Calculated properties

Task: estimate the PET-OMat-S (machine-learned potential) result for AlIn3PSb3 [R3m] (remark: without LO-TO splitting).
Answer: highest zone-center phonon frequency 243 cm⁻¹

Task: estimate the RPBE result for CoNiSn4 [P4/mmm].
Answer: density of states within about 0.2 eV of the Fermi level 0.463 states/eV per atom, shear modulus (Hill average) 43.57 GPa, Young's modulus (Hill average) 113.0 GPa, elastic constant C11 148.1 GPa, elastic constant C12 75.01 GPa and elastic constant C13 55.14 GPa

Q: What does DFT (LDA) give for ZrO2 [Pca21] (remark: doubtful)?
A: The computed band gap is 3.86 eV.
In experiments on ZrO2 (P21/c), the band gap is 5.5 eV.

Q: What does PBE+D3+SOC give for CsCu3S2 [P-3m1] (-1.5% uniaxial strain along [1-100])?
A: The mean electron effective mass is 0.49 electron masses.

Q: What does MACE-MPA-0+D3(BJ) (machine-learned potential) give for Bi2O2Se [I4/mmm] (+4.5% uniaxial strain along [001], other dimensions held) (remark: without LO-TO splitting)?
A: The highest zone-center phonon frequency is 426 cm⁻¹.

Task: estimate the SCAN result for ordered ZnSe0.5Te0.5 [Pm].
Answer: hole mass (harmonic mean over directions) 0.236 m_e

Q: What does DFT-PBEsol give for InGaPSb [P3m1] (+1% biaxial strain in the (0001) plane)?
A: The energy relative to the unstrained cell is 2.074 meV/atom and the mean in-plane stress, positive in tension is 1.276 GPa.

Task: estimate the DFT-PBE result for BSiW2 [P-6m2] (on the lattice of W2CSi).
Answer: density of states within about 0.2 eV of the Fermi level 0.677 states/eV per atom and mean Fermi velocity 3.635 10⁵ m/s

Task: estimate the DFT-PBEsol result for PbVNSb [P3m1].
Answer: volume 20.3 Å³ per atom

Task: estimate the SCAN result for MoS2Se2W [P3m1] (remark: doubtful: it includes the strain energy of another functional's geometry).
Answer: formation energy -0.74 eV per atom

Task: estimate the PET-OMAD-S (machine-learned potential) result for RbS2Y [R-3m] (-2% biaxial strain in the (11-20) plane).
Answer: energy relative to the unstrained cell 6.653 meV/atom and mean in-plane stress, positive in tension -2.099 GPa

Q: What does SevenNet-0+D3(BJ) (machine-learned potential) give for ordered MoSe1.25Te0.75 [Pm] (-1.5% biaxial strain in the (001) plane)?
A: The energy relative to the unstrained cell is 5.344 meV/atom and the mean in-plane stress, positive in tension is -2.636 GPa.

Q: What does GFN1-xTB (tight binding) give for ordered Ga0.75Al0.25N [P-43m] (+3% biaxial strain in the (110) plane, other dimensions held)?
A: The energy relative to the unstrained cell is 15.56 meV/atom and the mean in-plane stress, positive in tension is 6.083 GPa.

Task: estimate the PET-OMAD-S (machine-learned potential) result for C2Mo3V [Pc] (+1% biaxial strain in the (001) plane).
Answer: volume 11.9 Å³ per atom

Task: estimate the DFT (LDA) result for B4Ir2Mo [Immm].
Answer: density of states within about 0.2 eV of the Fermi level 0.259 states/eV per atom

Task: estimate the AM05 result for Ni2Th [Fd-3m].
Answer: formation energy -0.37 eV per atom

Task: estimate the DFT-PBEsol result for hexagonal close-packed Ni.
Answer: bulk modulus 226 GPa
In the lab, Ni (fcc, Fm-3m) shows a bulk modulus of 180 GPa (approximate value).

Task: estimate the HSE06@PBE result for Br3CaTl [Pm-3m].
Answer: computed band gap 4.31 eV

Task: estimate the MACE-MPA-0 (machine-learned potential) result for In2O4SnZn [P-3m1] (remark: doubtful: it relaxed to a cell whose proportions differ from the given one's by over 8%; without LO-TO splitting).
Answer: highest zone-center phonon frequency 554 cm⁻¹

Task: estimate the PET-OMat-S (machine-learned potential) result for K2TaNbO6 [P4/mmm] (+4.5% uniaxial strain along [100], other dimensions held) (remark: without LO-TO splitting).
Answer: highest zone-center phonon frequency 772 cm⁻¹

Task: estimate the PET-OMAD-S (machine-learned potential) result for ordered Si0.5Ge0.5 [R-3m] (+1% uniaxial strain along [0001]).
Answer: volume 21.4 Å³ per atom

Task: estimate the PBE+D3 result for CdO [Fm-3m].
Answer: longitudinal speed of sound in a polycrystal 4.826 km/s, transverse speed of sound in a polycrystal 2.364 km/s and elastic Debye temperature 331.9 K
Experimentally, it has a Debye temperature of 415 K (cubic).

Q: What does rev-vdW-DF2 give for ordered SnS0.6Se1.4 [P3m1]?
A: The volume is 25.3 Å³ per atom.

Q: What does DFT-PBEsol give for 14H-CSi [P3m1] (-1.6% uniaxial strain along [1-100])?
A: The mean electron effective mass is 0.45 electron masses.
When unstrained CSi (phase not stated) is measured, the electron mass is 0.6 m_e (mean value).